Ti<sub>2</sub>Cu<sub>3</sub>Ga (space group P2/m, no. 10) was studied in v2-sregTM, where its average DOS within approximately ±0.4 eV of the Fermi level equals 0.853 states/eV per atom, its spin polarization P close to the Fermi level equals 8.78 % and its maximum spin magnetic moment on a single atom equals 0.700 μ_B.
Within DFT (r2SCAN), Ga<sub>In</sub> (site 2 of 3) in Cu<sub>4</sub>In<sub>3</sub>Sn (space group Pmm2, no. 25) (substitution level 1/12) is found to have an average DOS within approximately ±0.4 eV of the Fermi level of 0.287 states/eV per atom.
C<sub>i</sub><sup>0</sup> in Hf<sub>2</sub>TaNbC<sub>4</sub> (space group R-3m, no. 166) (simulation box of 32 atoms) was studied in BEEF-vdW, where its average DOS within approximately ±0.4 eV of the Fermi level equals 0.271 states/eV per atom.
Sb substituting for Nb in Zr3Ti2NbN6 (space group P3m1) (1 in 4) was studied in DFT (r2SCAN), where its average DOS within approximately ±0.4 eV of the Fermi level equals 0.371 states/eV per atom.
Ga<sub>Zn</sub> in Y<sub>6</sub>RhZn (space group C2/m, no. 12) (substitution level 1/4) was studied in DFT (r2SCAN), where its average DOS within approximately ±0.4 eV of the Fermi level equals 1.157 states/eV per atom.
Within HISS, Si<sub>Ge</sub> (site 1 of 3) in Y<sub>2</sub>Ni<sub>3</sub>TiGe<sub>4</sub> (space group C222, no. 21) (substitution level 1/12) is found to have an average DOS within approximately ±0.4 eV of the Fermi level of 0.280 states/eV per atom.
Within DFT (r2SCAN), W<sub>Hf</sub> in HfNi<sub>2</sub>Si<sub>2</sub> (space group I4/mmm, no. 139) (substitution level 1/9) is found to have an average DOS within approximately ±0.4 eV of the Fermi level of 0.504 states/eV per atom.
Within HISS, a neutral Ta vacancy in TaWCr4 (space group F-43m) (24-atom cell) is found to have an average DOS within approximately ±0.4 eV of the Fermi level of 0.514 states/eV per atom.
Se<sub>S</sub> (site 2 of 8) in Hf<sub>4</sub>ZrS<sub>8</sub>Te<sub>2</sub> (space group P3m1, no. 156) (substitution level 1/24) was studied in r2SCAN+SOC, where its average DOS within approximately ±0.4 eV of the Fermi level equals 0.212 states/eV per atom.
Within DFT-PBEsol, P<sub>Se</sub> (next to 4 In) in MgMnIn<sub>4</sub>Se<sub>8</sub> (space group R3m, no. 160) (substitution level 1/16) (remark: not the ground state) is found to have an average DOS within approximately ±0.4 eV of the Fermi level of 0.172 states/eV per atom, a spin polarization P close to the Fermi level of 67.82 %, a total spin moment per cell of 8.937 μ_B and a maximum spin magnetic moment on a single atom of 4.008 μ_B.
H<sub>i</sub><sup>0</sup> in Nb<sub>2</sub>MoAl<sub>3</sub>N<sub>6</sub> (space group P3m1, no. 156) (simulation box of 48 atoms) was studied in hybrid DFT (HSE06) (remark: doubtful: the cells may differ in a second way, such as a distortion that only some of them made, so their differences needn't come from the stated change), where its average DOS within approximately ±0.4 eV of the Fermi level equals 0.254 states/eV per atom.
Pt5P2 (space group C2/c) was studied in DFT-PBEsol, where its average DOS within approximately ±0.4 eV of the Fermi level equals 0.421 states/eV per atom.
As<sub>Ge</sub> in Au<sub>3</sub>Cu<sub>2</sub>Ge (space group P4/mmm, no. 123) (substitution level 1/4) was studied in DFT-PBEsol (remark: doubtful), where its average DOS within approximately ±0.4 eV of the Fermi level equals 0.339 states/eV per atom.
Within HISS, S substituting for O (3-fold site) in SrCuO2 (space group Cmcm) (1 in 16) is found to have an average DOS within approximately ±0.4 eV of the Fermi level of 0.093 states/eV per atom.
A neutral Ge vacancy (next to 2 Ge, 1 Mo and 5 Pt) in MoPt2SiGe2 (space group Pmc21) (24-atom cell) was studied in DFT-PBEsol, where its average DOS within approximately ±0.4 eV of the Fermi level equals 0.336 states/eV per atom.
Within hybrid DFT (HSE06), Vac<sub>Zn</sub><sup>0</sup> in SrMg<sub>5</sub>Zn<sub>2</sub> (space group Immm, no. 71) (simulation box of 24 atoms) is found to have an average DOS within approximately ±0.4 eV of the Fermi level of 0.420 states/eV per atom.
Within DFT-PBEsol, CaGa<sub>2</sub>Sn (space group P4/mmm, no. 123) is found to have an average DOS within approximately ±0.4 eV of the Fermi level of 0.460 states/eV per atom.
Within r2SCAN+rVV10, Hg<sub>Al</sub> in Au<sub>5</sub>Ag<sub>5</sub>Al<sub>2</sub> (space group C2/m, no. 12) (substitution level 1/6) is found to have an average DOS within approximately ±0.4 eV of the Fermi level of 0.262 states/eV per atom.
FeAl (space group Pm-3m) was studied in DFT (r2SCAN), where its average DOS within approximately ±0.4 eV of the Fermi level equals 1.021 states/eV per atom, its spin polarization P close to the Fermi level equals -79.48 % and its maximum spin magnetic moment on a single atom equals 0.872 μ_B. As measured, it has an ordered moment of 0 μB (for Fe).
Within DFT (r2SCAN), Mn substituting for Cu (site 1 of 2) in AgCu6In (space group P-6m2) (1 in 18) is found to have an average DOS within approximately ±0.4 eV of the Fermi level of 0.274 states/eV per atom, a spin polarization P close to the Fermi level of -8.41 %, a total spin moment per cell of 4.335 μ_B and a maximum spin magnetic moment on a single atom of 4.075 μ_B.
Au<sub>Pt</sub> in NbPt<sub>2</sub> (space group Immm, no. 71) (substitution level 1/18) was studied in optPBE-vdW, where its average DOS within approximately ±0.4 eV of the Fermi level equals 0.593 states/eV per atom.
Within vdW-DF3-opt1, Ti3S4Te2 (space group C2/m) is found to have an average DOS within approximately ±0.4 eV of the Fermi level of 0.391 states/eV per atom.
Vac<sub>Al</sub><sup>0</sup> in Ca<sub>5</sub>Mg<sub>4</sub>Al (space group P4/mmm, no. 123) (simulation box of 40 atoms) was studied in DFT (LDA), where its average DOS within approximately ±0.4 eV of the Fermi level equals 0.771 states/eV per atom.
Within vdW-DF-cx, Ti10Ge3Si3 (space group Amm2) is found to have an average DOS within approximately ±0.4 eV of the Fermi level of 0.726 states/eV per atom.
Ru<sub>Ta</sub><sup>0</sup> in Hf<sub>3</sub>TaRu<sub>2</sub> (space group P4/mmm, no. 123) (simulation box of 24 atoms) was studied in HSE03, where its average DOS within approximately ±0.4 eV of the Fermi level equals 0.518 states/eV per atom.
Within DFT (r2SCAN), Mn<sub>2</sub>CoPdNi<sub>4</sub> (space group Pmmm, no. 47) is found to have an average DOS within approximately ±0.4 eV of the Fermi level of 0.611 states/eV per atom, a spin polarization P close to the Fermi level of -41.87 % and a maximum spin magnetic moment on a single atom of 3.739 μ_B.
Within MS0, Vac<sub>As</sub><sup>0</sup> in MgAg<sub>2</sub>AsS<sub>4</sub> (space group I-4, no. 82) (simulation box of 32 atoms) is found to have an average DOS within approximately ±0.4 eV of the Fermi level of 0.285 states/eV per atom.
Co substituting for Pt in SrPt2GaAl (space group I-4m2) (1 in 10) was studied in hybrid DFT (HSE06), where its average DOS within approximately ±0.4 eV of the Fermi level equals 0.407 states/eV per atom.
Within vdW-DF2, Vac<sub>Al</sub><sup>0</sup> (next to 3 N) in GaAlNAs (space group Cm, no. 8) (simulation box of 36 atoms) is found to have an average DOS within approximately ±0.4 eV of the Fermi level of 0.195 states/eV per atom.
Ti<sub>3</sub>Ga (space group Pm-3n, no. 223) was studied in r2SCAN+SOC, where its average DOS within approximately ±0.4 eV of the Fermi level equals 1.252 states/eV per atom.
Ti<sub>4</sub>C<sub>2</sub>PSe (space group P-6m2, no. 187) was studied in DFT (r2SCAN), where its average DOS within approximately ±0.4 eV of the Fermi level equals 0.409 states/eV per atom.
Re<sub>Ag</sub> in L12 Pt<sub>3</sub>Ag (space group Pm-3m, no. 221) (substitution level 1/8) was studied in AM05, where its average DOS within approximately ±0.4 eV of the Fermi level equals 0.948 states/eV per atom.